## cubic lanthanum titanium trioxide
GGA-PBEsol results
volume per atom: 11.9 Å3/atom
experiment: volume = 12.05 Å³/atom (diffraction)

## CoNiSSe [P3m1], 1 + 1 superlattice
GGA-PBEsol results
volume per atom: 13.4 Å3/atom

## Li2SeO3 [Cc]
DFT-LDA results
volume per atom: 10.8 Å3/atom

## ordered Mo0.25W0.75 [R-3m]
r²SCAN results
volume per atom: 15.8 Å3/atom

## Cs2CdPbF6 [Fm-3m], 1 + 1 superlattice
GGA-PBEsol results
volume per atom: 19.9 Å3/atom

## AgAuNi2Pd2Sn2 [P3m1], 1 + 1 superlattice
DFT-LDA results
volume per atom: 17.2 Å3/atom

## HfTiWMoSi4 [Pmm2], 1 + 1 superlattice
PET-MAD-S 1.6 (machine-learned potential) results
volume per atom: 15.4 Å3/atom

## InGaAl2N4 [P3m1], 1 + 1 superlattice
PET-OMAD-S+D3(BJ) (machine-learned potential) results
volume per atom: 11.7 Å3/atom

## InAlO3 [R3c]
SevenNet-l3i5 (machine-learned potential) results
volume per atom: 10.6 Å3/atom

## Pb4C2SnGe [P3m1], 2 + 2 superlattice
SevenNet-0 (machine-learned potential) results
volume per atom: 25.9 Å3/atom

## ordered NiSe0.5Te0.5 [P-6m2]
PET-OMat-S (machine-learned potential) results
volume per atom: 16.9 Å3/atom

## Sn4SSeTe2 [Pm]
DFT-LDA results
volume per atom: 27.6 Å3/atom

## CsCl-type TaMo, 1 + 1 superlattice
EAM (force field) results
volume per atom: 16.7 Å3/atom

## Sb2STeI2 [Pmn2_1]
PET-MAD-S 1.6+D3(BJ) (machine-learned potential) results
volume per atom: 32.9 Å3/atom

## BaSrCa2N2Cl2 [R3m], 1 + 1 superlattice
GGA-PBE results
volume per atom: 22.3 Å3/atom

## Pd2AgSn [Fm-3m]
GGA-PBEsol results
volume per atom: 16.3 Å3/atom